According to r²SCAN, hexagonal TaN (tantalum nitride) in P63/mmc, hexagonal (biaxially strained by -4.5% in the (0001) plane, cell otherwise fixed) has a density of electronic states g(E) within roughly 0.2 eV on either side of the Fermi level of 0.177 states/eV per atom, a mean carrier speed at the Fermi energy of 6.237 10⁵ m/s, a strain energy of 130.4 meV/atom and a mean in-plane stress σ_∥ (positive = tensile) of -47.45 GPa.
At the PBE level, Pt shows a density of electronic states g(E) within roughly 0.2 eV on either side of the Fermi level of 1.792 states/eV per atom and a mean carrier speed at the Fermi energy of 4.323 10⁵ m/s.
According to PBEsol, rhombohedral CeZr intermetallic in R-3m, rhombohedral (biaxially strained by +1.5% in the (0001) plane, cell otherwise fixed) has a density of electronic states g(E) within roughly 0.2 eV on either side of the Fermi level of 2.515 states/eV per atom, a mean carrier speed at the Fermi energy of 2.582 10⁵ m/s, a strain energy of 4.489 meV/atom and a mean in-plane stress σ_∥ (positive = tensile) of 2.179 GPa.
According to PBEsol, tetragonal TiAl3 intermetallic in I4/mmm, tetragonal (at the lattice parameters of VAl3) has a density of electronic states g(E) within roughly 0.2 eV on either side of the Fermi level of 0.426 states/eV per atom and a mean carrier speed at the Fermi energy of 4.583 10⁵ m/s.
At the WC level, orthorhombic CoFe intermetallic in Cmmm, orthorhombic shows a density of electronic states g(E) within roughly 0.2 eV on either side of the Fermi level of 0.914 states/eV per atom, a mean carrier speed at the Fermi energy of 3.592 10⁵ m/s, a near-E_F spin polarization of -57.89 % and a maximum local spin moment of 2.514 μB. As measured, Fe0.5Co0.5 (alloy) has an ordered moment of 2.9 μB (for Fe, neutron diffraction).
According to PBEsol, rhombohedral Hf2Zr2C3N in R3m, rhombohedral (+2% [0001] uniaxial strain) has a density of electronic states g(E) within roughly 0.2 eV on either side of the Fermi level of 0.170 states/eV per atom, a strain energy of 6.358 meV/atom and a uniaxial stress (+ tensile, − compressive) of 8.467 GPa.
According to LDA, tetragonal YPbPS in P4/mmm, tetragonal has a density of electronic states g(E) within roughly 0.2 eV on either side of the Fermi level of 0.058 states/eV per atom.
According to r²SCAN, CaF2-type CoSi2 (at 2 GPa) has a density of electronic states g(E) within roughly 0.2 eV on either side of the Fermi level of 0.318 states/eV per atom, a mean carrier speed at the Fermi energy of 7.927 10⁵ m/s and a temperature of fusion (T_fus) of 1911 K. As measured, CoSi2 (Fm-3m) at ambient pressure has a melting point of 1599 K.
According to r²SCAN, tetragonal Pb2NbZrO6 (lead niobium zirconium oxide) in P4/mmm, tetragonal ((001) biaxial strain, ε = -1%) has a density of electronic states g(E) within roughly 0.2 eV on either side of the Fermi level of 0.360 states/eV per atom, a strain energy of 2.901 meV/atom and a mean in-plane stress σ_∥ (positive = tensile) of -3.623 GPa.
At the r²SCAN level, hexagonal Nb3C2 (niobium carbide) in P63/mmc, hexagonal (at the lattice parameters of Zr3C2) shows a density of electronic states g(E) within roughly 0.2 eV on either side of the Fermi level of 0.862 states/eV per atom.
According to revPBE, orthorhombic LiAuCl2 (lithium gold chloride) in Amm2, orthorhombic has a density of electronic states g(E) within roughly 0.2 eV on either side of the Fermi level of 0.081 states/eV per atom.
At the r²SCAN level, hexagonal diamond Sn in P63/mmc, hexagonal (remark: doubtful) shows a density of electronic states g(E) within roughly 0.2 eV on either side of the Fermi level of 0.024 states/eV per atom.
At the PBE level, orthorhombic Lu2RhCoC2 (lutetium rhodium cobalt carbide) in Pmmm, orthorhombic shows a density of electronic states g(E) within roughly 0.2 eV on either side of the Fermi level of 0.543 states/eV per atom.
At the r²SCAN level, Ta3PtSi4 in Pm (+2% biaxial strain in the (001) plane) shows a density of electronic states g(E) within roughly 0.2 eV on either side of the Fermi level of 0.460 states/eV per atom, a strain energy of 6.436 meV/atom and a mean in-plane stress σ_∥ (positive = tensile) of 3.615 GPa.
At the WC level, Co2NiCu in R3m shows a density of electronic states g(E) within roughly 0.2 eV on either side of the Fermi level of 0.865 states/eV per atom, a mean carrier speed at the Fermi energy of 3.292 10⁵ m/s, a near-E_F spin polarization of -59.10 % and a maximum local spin moment of 1.645 μB.
At the WC level, tetragonal Mg2Co3Cu3C2 (magnesium cobalt copper carbide) in P-4m2, tetragonal (at 7.5 GPa) shows a density of electronic states g(E) within roughly 0.2 eV on either side of the Fermi level of 0.583 states/eV per atom.